Within HSE06, Co₈PtRh (P4/m, #83) is found to have a magnetic moment of 1.80 μB/atom.
Within PBEsol, Y₂Zn (I4/mcm, #140) is found to have a lowest zone-centre optic mode frequency (negative when imaginary) of 46.99 1/cm.
ZnPd5As (P4/mmm) was studied in MACE-MPA-0 (machine-learned potential) (remark: without LO-TO splitting), where its top zone-centre optical mode equals 217 1/cm.
Within evGW@r²SCAN, VF₅ (vanadium pentafluoride) (P4/n, #85) (at 1.5 gigapascals) is found to have a calculated energy gap of 9.42 eV.
Within HSE06, Ta₃W₂ (I4/mmm, #139) is found to have a mean density of states in a window of roughly ±0.2 eV centred on EF of 0.751 states/eV per atom.
Within PBEsol, CuY₄Zn (P4/mmm, #123) is found to have a C33 of 80.41 GPa, a C44 of 35.32 GPa, a Hill-averaged Poisson ratio of 0.272, a polycrystalline longitudinal elastic wave velocity vl of 4.142 km s⁻¹, a vt (polycrystal) of 2.318 km s⁻¹ and a Debye temperature from elastic wave velocities of 264.3 K.
Br₅ClRb₂Ru (I4mm, #107) was studied in PET-OMat-S (machine-learned potential) (remark: without LO-TO splitting), where its top zone-centre optical mode equals 286 1/cm.
Within rev-vdW-DF2, As₄MoTaW₂ (Pmm2, #25) is found to have a mean density of states in a window of roughly ±0.2 eV centred on EF of 0.528 states/eV per atom.
Within r²SCAN, Pd₂W (Immm, #71) is found to have a lowest zone-centre optic mode frequency (negative when imaginary) of 116.0 1/cm.
N₃Nb₃PTa (Cm, #8) was studied in r²SCAN (remark: without LO-TO splitting), where its top zone-centre optical mode equals 544 1/cm.
Within DD-r²SCANH, Au₃SSe₃V (R3m, #160) (in the unit cell of Ag₃VSSe₃) is found to have a calculated minimum direct band gap of 1.477 eV.
Within PBEsol, Cu₂MgOSe₃Sn (Cm, #8) is found to have a bulk elastic modulus of 69 GPa.
Within r²SCAN+SOC, Au₂Hf₃ (I4/mmm, #139) is found to have a mean density of states in a window of roughly ±0.2 eV centred on EF of 0.995 states/eV per atom.
TiP-type zirconium monoarsenide (initial space group P63/mmc) was studied in PBEsol, where its 300 K lattice-scattering resistivity in the basal plane equals 27.63 μΩ-cm, its phonon resistivity ρph parallel to c at T = 300 K equals 40.42 μΩ-cm, its λe-ph equals 0.216 and its electron mean free path at 300 K equals 9.738 nm. Experimentally, it has a resistivity of 393 μΩ cm (powder, 300 K, four-lead).
Within r²SCAN, K2AgSbO4 (I-4) is found to have a unit-cell parameter a of 6.342 Å, a lattice parameter c of 7.241 Å, a density ρ of 4.240 g/cm3, a mean NN distance of 2.171 Å, a shortest center-to-vertex distance in the Sb coordination polyhedron of 1.891 Å and a maximum distance from Sb to its first-shell neighbors of 1.891 Å.
CdI₄Li₂ (I4̄2m, #121) was studied in r²SCAN+rVV10, where its volume per atom equals 35.7 Å³ per atom.
Sc3InYN5 (R3m) was studied in r²SCAN, where its directionally averaged hole effective mass (harmonic mean) equals 0.417 m0.
Fe₂PSiY (I4mm, #107) was studied in vdW-DF2, where its formation energy equals -0.69 eV/atom.
Within r²SCAN, TiS2 (Pbcn) is found to have a volume per atom of 19.2 Å³ per atom. When TiS2 (C2/m) is measured, the volume is 39.12 Å³/atom (diffraction).
CaGa2P2O7 (R32) (on the lattice of CaGa2As2O7) was studied in MACE-MPA-0 (machine-learned potential), where its lowest zone-centre optic mode frequency (negative when imaginary) equals -36.50 1/cm.
CsAcSSe (R3m) was studied in r²SCAN (remark: doubtful), where its directionally averaged hole effective mass (harmonic mean) equals 0.999 m0.
Within HSE06, tetragonal cuprous mercuric iodide (ε_[001] = +3%, uniaxial) is found to have a calculated minimum direct band gap of 1.878 eV, a strain energy per atom of 1.480 meV atom⁻¹ and an axial stress under uniaxial loading (tensile positive) of 0.469 GPa. As measured, Cu2HgI4 (I-42m) has a band gap of 1.96 eV (film, optical measurement).
HfSiC2 (Pmc21) (-1.2% biaxial strain in the (001) plane) was studied in r²SCAN, where its calculated minimum direct band gap equals 0.569 eV.
Within EAM (force field), Ag₅Cu (Pmmm, #47) is found to have a bulk elastic modulus of 112 GPa.
Within PET-OMat-S (machine-learned potential), Ca3PBr3 (Pm-3m) (-1.5% uniaxial strain along [001], other dimensions held) is found to have a strain energy per atom of 1.859 meV atom⁻¹ and an axial stress under uniaxial loading (tensile positive) of -1.396 GPa.
Within PBEsol, Zr2AgAl (Pmm2) (on the lattice of Zr2AgIn) is found to have a mean NN distance of 2.968 Å and a mean distance between the aluminum site and the 12 closest atoms of 3.053 Å.
MgSTe₄Zn₄ (I4̄, #82) was studied in MACE-MPA-0 (machine-learned potential), where its formation energy equals -0.61 eV/atom.
Within HSE06, MgB2SeS3 (Cm) (+0.75% biaxial strain in the (100) plane) is found to have a lowest zone-centre optic mode frequency (negative when imaginary) of 93.01 1/cm.
Bi₂F₁₂Mg (P1̄, #2) was studied in HSE06+D3(BJ), where its Hill-averaged shear modulus GH equals 15.58 GPa, its VRH-averaged elastic modulus E equals 36.81 GPa and its Hill-averaged Poisson ratio equals 0.181.
Within PBEsol, HfN₂Sc₃Sn₂ (P3m1, #156) is found to have a lowest zone-centre optic mode frequency (negative when imaginary) of 63.82 1/cm, a 300 K lattice-scattering resistivity in the basal plane of 12.40 μΩ-cm, a phonon resistivity ρph parallel to c at T = 300 K of 72.94 μΩ-cm, a λe-ph of 0.253 and an electron mean free path at 300 K of 10.48 nm.
Within PBEsol, hawleyite (cadmium(II) sulfide) (+1% equibiaxial strain in (111)) (remark: without LO-TO splitting) is found to have a top zone-centre optical mode of 230 1/cm. Measurements on CdS (F-43m) find a highest zone-centre phonon of 246 cm⁻¹ (film, 4.1 nm, 100 K, in situ resonant Raman).
Within r²SCAN, ordered Mg₀.₅Zn₀.₅O (C2/m, #12) is found to have a calculated minimum direct band gap of 3.120 eV. In the lab, Mg0.5Zn0.5O (alloy, P63mc) shows a band gap of 4.5 eV (film).